| formula | space group | system | measured | functional | remark | result |
|---|---|---|---|---|---|---|
| CsSnSe3 | P-1, #2 | - | - | strained cells' levels (r2SCAN, without spin-orbit coupling) | - | hole deformation potential Ξ_h 0.7 eV |
| baddeleyite-type NbON | P21/c | temperature: 300, grain: 20, mass of: Nb, mass: 180.9 | - | Boltzmann equation in the hybrid HSE06, with Nb's mass set to 180.9 | - | average κ_L at 300 K (HSE06 BTE, one element's mass modified) 20.07 W m⁻¹ K⁻¹; maximum directional κ_lat at T = 300 K from the phonon BTE with HSE06 force constants and an artificial mass for one element 20.88 W m⁻¹ K⁻¹; smallest principal value of the HSE06 BTE lattice thermal conductivity tensor at 300 K with the mass of one element artificially altered 19.18 W m⁻¹ K⁻¹; κ_L,max/κ_L,min at 300 K (HSE06 phonon BTE, mass of one element altered) 1.09; average isotopically pure lattice thermal conductivity at 300 K (BTE, HSE06, atomic mass of one element changed) 20.08 W m⁻¹ K⁻¹; phonon ⟨Γ/ω⟩ at 300 K (HSE06, BTE, modified mass for one element) 0.95 % |
| n = 3 Ruddlesden–Popper Sr4Ti3O10 | - | temperature: 300 | - | HSE | - | HSE06 lattice thermal conductivity κ_lat in the c direction at 300 K from the phonon Boltzmann equation 2.00 W m⁻¹ K⁻¹ |
| Gd2AsO5 | P-1, #2 | temperature: 300 | - | HSE | - | 4-phonon scattering normalised by total scattering for heat-transporting modes at 300 K (phonon Boltzmann equation, HSE06 hybrid DFT) 7.0 %; thermal-conductivity-weighted median phonon mean free path at 300 K from HSE06 BTE calculations 17.2 nm |
| Cu3Si | P63/mmc, #194 | - | - | r²SCAN | - | net magnetic moment μ 0.00 Bohr magnetons per atom |
| Pu2Si3 | Fmmm, #69 | - | Pu2Si3 (pseudo AlB2 type, P6/mmm): density = 8.77 g/cm³ (from X-ray cell) | r²SCAN | - | volumetric mass density 8.62 g cm⁻³; energy relative to competing phases 111 meV per atom; crystal binding energy relative to isolated atoms 4.62 eV atom⁻¹; D(E_F) 0.58 per eV per atom |
| Rb12Na | Im-3 | - | - | r2SCAN, with independent particles | - | 248 nm k value of the film 0.07; thin-film refractive index (n) at λ = 248 nm 0.84 |
| orthorhombic Mo2NiB2 | - | - | - | r2SCAN, from the Fermi surface | - | average Drude plasma frequency 3.33 eV |
| PbY5Te4 | I4/m | - | - | r²SCAN | - | V/N 29.8 Å^3/atom |
| CuScSeS | P3m1, #156 | - | - | r²SCAN | - | optical dielectric constant calculated with r2SCAN 10.17 |
| DyCuGe | P63mc, #186 | - | - | r²SCAN | - | E_form -0.78 eV atom⁻¹ |
| Zn3Al2S6 | R3 | - | - | r2SCAN+rVV10 | - | shear modulus of elasticity 30 GPa; E 77 GPa |
| Zr5AlSn2 | I4/mcm | (321) surface | - | GGA-PBEsol | - | E_surf 1.81 J/m2 |
| K4BeP2 | R-3m | element: Be, hole: whole | - | r2SCAN, with a whole hole | - | position of the first maximum in the first derivative of the full-core-hole Be K-edge XAS spectrum 112.5 eV; position of the lowest-energy peak in the beryllium K-edge X-ray absorption spectrum calculated with a full 1s core hole 112.9 eV; cross-section σ at the first beryllium K-edge NEXAFS peak with a full 1s hole 9.500 Mb; Be K-edge XAS energy at maximum intensity, E_max (FCH) 112.9 eV |
| Sm(OH)2Br | P21/m, #11 | - | - | the Bethe-Salpeter equation (on r2SCAN's bands) | - | lowest singlet exciton binding energy from the Bethe–Salpeter equation 0.542 eV; singlet–triplet exchange splitting of the lowest exciton 66.7 meV; offset above S_1 of the lowest singlet exciton that is not optically dark 366 meV |
| LiNd4AgO8 | Cmmm, #65 | - | - | r²SCAN | 4f moments left out | net magnetic moment μ 0.00 Bohr magnetons per atom |
| BiNi2InO6 | R3, #146 | - | - | r²SCAN | - | V/N 11.5 Å^3/atom |
| Sr2AlH7 | C2/c, #15 | - | - | HSE | - | V/N 11.9 Å^3/atom |
| Na4Mn5O12 | C2, #5 | - | - | r²SCAN | - | E_form -2.04 eV atom⁻¹ |
| Ca2Au6Si | Fm-3m | (111) surface | - | r²SCAN | - | E_vac − E_F 3.77 eV |
| InSn2I5 | I4/mcm | (101) surface | - | r2SCAN+rVV10 | - | E_surf 0.21 J/m2 |
| Nb5Se2S2 | C2/m | - | - | r²SCAN | - | minimum over directions of the r2SCAN phonon-limited resistivity ρ at 300 K 89.13 μΩ·cm |
| (0001) C14 MoBe2 surface | P63/mmc, #194 | - | - | r2SCAN+rVV10 | - | E_surf 3.22 J/m2 |
| Sc2GeAs | Cmcm, #63 | - | - | r²SCAN | - | root mean square Fermi velocity 4.52 10⁵ m/s; plasma frequency ω_p along a 2.17 eV; plasma energy along the b direction 2.42 eV; c-axis plasma energy ħω_p 3.84 eV |
| CrB-type SrSi | Cmcm | - | formation enthalpy = -103.4 kJ/mol (powder, 298 K, Knudsen effusion mass spectrometry and weight loss) | optB86b-vdW | - | E_form -0.54 eV atom⁻¹ |
| Ba2Ga | C2/m, #12 | - | - | r2SCAN, from the Fermi surface | - | average Drude plasma frequency 1.80 eV |
| Si2TeS2 | Cc, #9 | - | - | r²SCAN | - | optical dielectric constant calculated with r2SCAN 5.99 |
| (001) Zn2SnGeP4 surface | I-4, #82 | - | - | r²SCAN | - | E_surf 0.93 J/m2 |
| Zn2GeSiN4 | Pmn21, #31 | - | - | DD-RSH-CAM with spin-orbit coupling | - | theoretical band gap 4.06 eV |
| Ag4Au3Ga | I4/mmm, #139 | - | - | r2SCAN+rVV10 | - | E_form -0.07 eV atom⁻¹ |
| In4Se3S2 | C2/m | - | - | r2SCAN+rVV10 | - | volumetric mass density 5.76 g cm⁻³; energy relative to competing phases 57 meV per atom; crystal binding energy relative to isolated atoms 3.41 eV atom⁻¹; D(E_F) 0.22 per eV per atom |
| Hf3InO | Cmcm | (001) surface | - | r²SCAN | - | E_surf 1.62 J/m2 |